Computed values

Compound	Space group	Case	Functional	Remark	Highest Γ-point phonon frequency [cm^-1]	experimental value
Sc2ZnAl	P4/mmm	-	SG4	without LO-TO splitting	279	-
SrPdGa	P-6m2	-	PBEsol	without LO-TO splitting	198	-
VNbC	R3m	-	PBEsol	without LO-TO splitting	689	-
RbKLi2Se2	P4mm	+1.5% biaxial strain in the (110) plane	PBEsol	without LO-TO splitting	358	-
Zr4NiCo	I422	-	HSE06	without LO-TO splitting	203	-
SrAu4Ag	F-43m	-	PET-MAD-S 1.6 (machine-learned potential)	without LO-TO splitting	191	-
ordered AlP0.2As0.8	I-4m2	-	PBEsol	without LO-TO splitting	428	-
Ge5SSeTe3	Cm	-2% biaxial strain in the (001) plane	r²SCAN	without LO-TO splitting	245	-
TiPt6Pd	P4/mmm	external pressure of 5 GPa	PBEsol	without LO-TO splitting	214	-
AuCu2SbS4	I-42m	+2% uniaxial deformation along [001], cell otherwise fixed	PBEsol	without LO-TO splitting	291	-
LaPt4Zn	F-43m	-	r²SCAN	without LO-TO splitting	234	-
α-silicon nitride	P31c	+4.5% biaxial (11-20) strain at constant perpendicular cell length	PBEsol	doubtful: the cell isn't fully relaxed; without LO-TO splitting	930	unstrained Si3N4 (P31c): highest zone-centre phonon = 1034 cm⁻¹ (powder, Raman spectroscopy at room temperature)
Cd3HgS2Te2	P3m1	-	PBEsol	without LO-TO splitting	273	-
β-magnesium pyrovanadate	-	-3% biaxial (010) strain at constant perpendicular cell length	PBEsol	without LO-TO splitting	1034	-
NbPt2Se4Te2	C2/m	at the lattice parameters of VPt2Se4Te2	r2SCAN+rVV10	without LO-TO splitting	203	-
ordered InAs0.8Sb0.2	R3m	external pressure of 0.5 GPa	PET-OMAD-S (machine-learned potential)	without LO-TO splitting	219	-
Na2O	Pnma	-	PBEsol	without LO-TO splitting	386	-
half-Heusler HfPtGe	F-43m	uniaxial strain ε = +3.6% along [001]	HSE06	without LO-TO splitting	188	-
Cs2PbF2Cl2	I4/mmm	-	r²SCAN	without LO-TO splitting	186	-
SrHgIn2Ge	I4mm	(110) in-plane biaxial strain of -2.4%	rev-vdW-DF2	without LO-TO splitting	185	-
Sr4ZnO5	I4/mmm	-	PBEsol	without LO-TO splitting	643	-
bismuth oxyselenide (Bi2O2Se)	I4/mmm	-	r²SCAN	without LO-TO splitting	434	-
GaAl3N3As	P3m1	(0001) in-plane biaxial strain of -0.8%	r²SCAN	doubtful: the k-mesh, or the interpolation on it, may be too coarse; without LO-TO splitting	725	-
LuCuSn	P6_3/mmc	-	PBEsol	without LO-TO splitting	215	-